tetragonal Ruddlesden–Popper La4Ni3O10: theory against experiment

Lattice constant c. Calculations give 27.44 Å with PBEsol and 28 Å with PBE+U. Measurements give 27.942 Å (single crystal, 301.15 K, single-crystal X-ray diffraction).

Lattice constant a. Calculations give 3.876 Å with PBE+U and 3.794 Å with PBEsol. Measurements give 3.843 Å (single crystal, 301.15 K, single-crystal X-ray diffraction).